| Formula | Symmetry | System | expt. | Method | Calculated smallest direct gap [eV] |
|---|---|---|---|---|---|
| NaGe2N3 | Cmc21 | - | - | HSE06@PBE | 3.726 |
| zincblende silicon carbide | - | - | smallest direct gap = 6.0 eV (3C, 298 K) | r2SCAN | 5.062 |
| (112̄0) InAlP₂ surface | P3m1 | 10.0 Å thin film | Al0.5In0.5P (alloy, F-43m): smallest direct gap = 2.61 eV (film, 6e+17 carriers per cm³, p-type cladding layer in laser structure, photoreflectance) | HSE06@PBE | 2.509 |
| (100) LaSi₂NbO₈ surface | I4̄m2 | 10.3 Å thin film | - | optB88-vdW | 2.495 |
| GeTiO3 | R-3 | - | - | LDA | 1.522 |
| GaSBr | Pmmn | 2D form, 2 monolayers | - | PBE0@PBE | 3.071 |
| (010) yttrium trifluoride surface | Pnma | 3.5 Å thin film | - | PBE0@PBE | 9.865 |
| (112̄0) GaAlNP surface | P3m1 | 7.0 Å thin film | - | HSE06 | 2.027 |
| w-BN | P63mc | (11-20) surface, 6.4 Å film | BN (hexagonal (h-BN), P63/mmc): smallest direct gap = 6.4 eV (film, 300 K, photocurrent spectroscopy) | HSE06@PBE | 5.495 |
| (100) GaAl₄As₅ surface | Imm2 | 8.0 Å thin film | - | PBE | 1.131 |
| (112̄0) Mg₂ZnS₃ surface | P3̄m1 | 9.1 Å thin film | - | HSE06@PBE | 2.048 |
| ScInN2 | P4/mmm | - | - | PBE | 0.729 |